{"formula": "Cr2 Se4 Ti1", "sg": "C2/m, No. 12", "xc": "r²SCAN", "modulus of elasticity in shear [GPa]": 44, "modulus of elasticity in tension [GPa]": 110}
{"formula": "K2NaAlF6", "sg": "Fm-3m", "xc": "r²SCAN", "theoretical minimum direct energy gap [eV]": 8.19}
{"formula": "Ba4 Fe4 O11", "sg": "Amm2, No. 38", "xc": "r²SCAN", "maximum magnetic moment on an individual atom [Bohr magnetons]": 3.76, "magnetic polarization J [T]": 0.00, "energy by which FM order is favored over the best competing order [meV per magnetic atom]": -161}
{"formula": "Al2 C1 S1", "sg": "P-3m1, No. 164", "xc": "r²SCAN", "compression modulus [GPa]": 44}
{"formula": "double perovskite Ba2MgWO6", "sg": "Fm-3m", "case": "O vacancy", "xc": "r²SCAN, against HSE06's band edges", "donor ionization energy [eV]": 0.30, "deepest defect energy level (above the VBM or below the CBM, whichever is closer) [eV]": 1.03}
{"formula": "MnFe2Co3", "sg": "P4/mmm", "xc": "r²SCAN", "magnetisation μ_0M computed with the r²SCAN functional [T]": 2.37}
{"formula": "cobalt digermanide", "sg": "I4/mcm, No. 140", "xc": "r²SCAN", "remark": "the magnetic order is undecided", "magnetization M [μB/atom]": 0.00}
{"formula": "Al2 Ge1 Mg1 N4", "sg": "Pmn21, No. 31", "xc": "AFQMC on cohesion (against r²SCAN)", "AFQMC correction to E_coh [eV atom⁻¹]": 0.04}
{"formula": "MnCo5Ga2", "sg": "I4/mmm", "case": "(100) surface", "xc": "r²SCAN", "vacuum work function [eV]": 4.80}
{"formula": "C15H14ON2", "sg": "P-1, No. 2", "xc": "r²SCAN+D4", "modulus of elasticity in shear [GPa]": 5, "modulus of elasticity in tension [GPa]": 13}
{"formula": "silicon monoselenide", "sg": "Cmc21, No. 36", "xc": "r²SCAN+rVV10", "energy barrier for interlayer sliding [meV/Å^2]": 5.16, "energy barrier for interlayer sliding at the more resistant gap if two exist [meV/Å^2]": 5.16}
{"formula": "Co1 Os3", "sg": "P-6m2, No. 187", "xc": "r²SCAN", "formation energy [eV atom⁻¹]": 0.12}
{"formula": "As7 Cu9 Mn3 Nd2", "sg": "P-6, No. 174", "case": "(21-30) surface", "xc": "r²SCAN", "surface energy per unit area [J m⁻²]": 0.97}
{"formula": "LuP3O9", "sg": "Cc", "xc": "HSE", "theoretical minimum direct energy gap [eV]": 7.72}
{"formula": "Ag2 Ge1 Pb1 S4", "sg": "Ama2, No. 40", "xc": "HSE", "theoretical VBM–CBM gap [eV]": 2.31, "measured": "band gap = 1.68 eV (orthorhombic)"}
{"formula": "Fe1 S8 Ti4", "sg": "C2/m, No. 12", "case": "(31-2) surface", "xc": "r²SCAN", "surface energy per unit area [J m⁻²]": 0.45}
{"formula": "rock-salt boron phosphide", "xc": "r²SCAN", "mass density [g cm⁻³]": 3.44, "E_compound − E_competing phases [meV/atom]": 1208, "atomization energy per atom [eV atom⁻¹]": 4.06, "total DOS at the Fermi energy [per eV per atom]": 0.35, "measured": "BP (F-43m): cohesive energy = 984 kJ/mol (heats of formation); BP (cubic, F-43m): density = 2.97 g/cm³"}
{"formula": "TlFe3(SO4)2(OH)6", "sg": "R-3m", "xc": "r²SCAN+U", "modulus of elasticity in shear [GPa]": 35, "modulus of elasticity in tension [GPa]": 86}
{"formula": "Cr1 F5 Rb2", "sg": "Pnma, No. 62", "case": "(101) surface", "xc": "r²SCAN+rVV10", "surface energy per unit area [J m⁻²]": 0.39}
{"formula": "CuP4S3Br", "sg": "P-1", "xc": "r²SCAN+rVV10", "modulus of elasticity in shear [GPa]": 9, "modulus of elasticity in tension [GPa]": 23}
{"formula": "Ag6 F12 V1", "sg": "R-3, No. 148", "case": "(11-20) surface", "xc": "r²SCAN", "surface energy per unit area [J m⁻²]": 0.28}
{"formula": "famatinite Cu3SbS4", "sg": "I-42m", "xc": "r²SCAN", "cell volume per atom [Å³ per atom]": 19.3, "measured": "volume = 19.55 Å³/atom (diffraction)"}
{"formula": "La1 Mg1 Ni4", "sg": "F-43m, No. 216", "case": "(331) surface, non-spin-polarized", "xc": "r²SCAN+rVV10", "surface energy per unit area [J m⁻²]": 1.74}
{"formula": "Cs2 Cu3 F10 Ni1", "sg": "P-1, No. 2", "xc": "r²SCAN+U", "maximum magnetic moment on an individual atom [Bohr magnetons]": 1.73, "magnetic polarization J [T]": 0.05, "energy by which FM order is favored over the best competing order [meV per magnetic atom]": -19}